DFT results

Within DFT-PBE, Na3TaNb2O9 (P-3m1) (+1% biaxial strain in the (0001) plane) is found to have an atomic volume of 12.7 Å3/atom.

IrSn4 (Ccce) was studied in PET-MAD-S 1.6 (machine-learned potential), where its heat of formation equals -0.15 eV per atom.

Ca₂O₆SnTi (Pmm2) (at 8 GPa) was studied in DFT-PBEsol, where its atomic volume equals 11.9 Å3/atom.

Within PET-OMAD-S (machine-learned potential), TiZr2TaSi4 (Pmm2) (+2.4% uniaxial strain along [010], other dimensions held) is found to have a strain-induced change in total energy of 7.103 meV atom⁻¹ and a uniaxial tensile stress (negative in compression) of 5.799 GPa.

Within PET-OMAD-S (machine-learned potential), Al2AsSb (R3m) is found to have an atomic volume of 25.9 Å3/atom.

Experimentally, GaPO4 (alpha-quartz type, P3121) has a static permittivity of 6.6 (single crystal, along c, 298 K, unclamped, at 1 kHz). Within DFT-PBE, gallium orthophosphate (I4̄) is found to have a low-frequency dielectric constant of 4.8.

Measurements on InP (P63mc) find a band gap of 1.42 eV (nanostructure, 300 K, photoluminescence). wurtzite indium(III) phosphide was studied in HSE06@PBE, where its calculated direct band gap equals 1.136 eV.

C₆GeSi₃ (Cm) (+1% biaxial strain in the (001) plane) was studied in GFN1-xTB (tight binding) (remark: doubtful: it relaxed to a cell whose proportions differ from the given one's by over 8%), where its atomic volume equals 10.6 Å3/atom.